Simulation summary

Within HSE06@PBE, cubic perovskite CaHfO3 in Pm-3m is found to have a calculated band gap of 5.55 eV.

Within DFT-LDA, ordered In₀.₅Al₀.₅N in No. 156 (+0.75% (0001) biaxial strain) (remark: doubtful) is found to have an ε(0) of 10.6.

Within PBE+D4, AuSe₃ in No. 123 is found to have a V/N of 21.6 Å3/atom.

h-BN in P63/mmc was studied in PBE0, where its calculated lowest direct bandgap equals 5.526 eV. Experimentally, BN (hexagonal (layered), P63/mmc) has a smallest direct gap of 6.42 eV (film, 300 K, photocurrent excitation spectroscopy).